Simulation summary

When Al2LuO6Y in R3 (constrained to the LuBiAl2O6 lattice) is calculated with PBE, the electron band mass is 0.40 m₀.

When Co2MnSi (Fm-3m) at ambient pressure is measured, the volume is 11.09 Å³/atom (diffraction). When Heusler Co2MnSi in Fm-3m (under 2.5 GPa pressure) is calculated with MACE-MPA-0 (machine-learned potential), the average volume per atom is 10.9 Å³ per atom.

When ordered W0.5Mo0.5SSe in P-6m2 ((0001) in-plane biaxial strain of +1.2%) is calculated with rev-vdW-DF2, the average volume per atom is 19.7 Å³ per atom.

We ran PBEsol on C5Ti8 in R-3m (remark: doubtful: it includes the strain energy of another functional's geometry) and found that its formation energy per atom is -0.79 eV atom⁻¹.

When Al2N4ScY in P2/m (constrained to the ScInAl2N4 lattice) is calculated with PBEsol, the Hill-averaged shear modulus GH is 153.2 GPa and the Young's modulus (Voigt–Reuss–Hill average) is 383.0 GPa.

When Cu2HfSe4Zn in I-4 is calculated with WC, the hole effective mass (harmonic mean over directions) is 0.643 m₀.

We ran PBEsol on a sheet of GaN and found that its VBM depth below vacuum is 5.42 eV.

We ran MACE-MPA-0 (machine-learned potential) on Mg4O7Zn3 in R-3m (ordering with R-3m symmetry, 14% of pairs unlike) and found that its formation energy per atom is -2.23 eV atom⁻¹.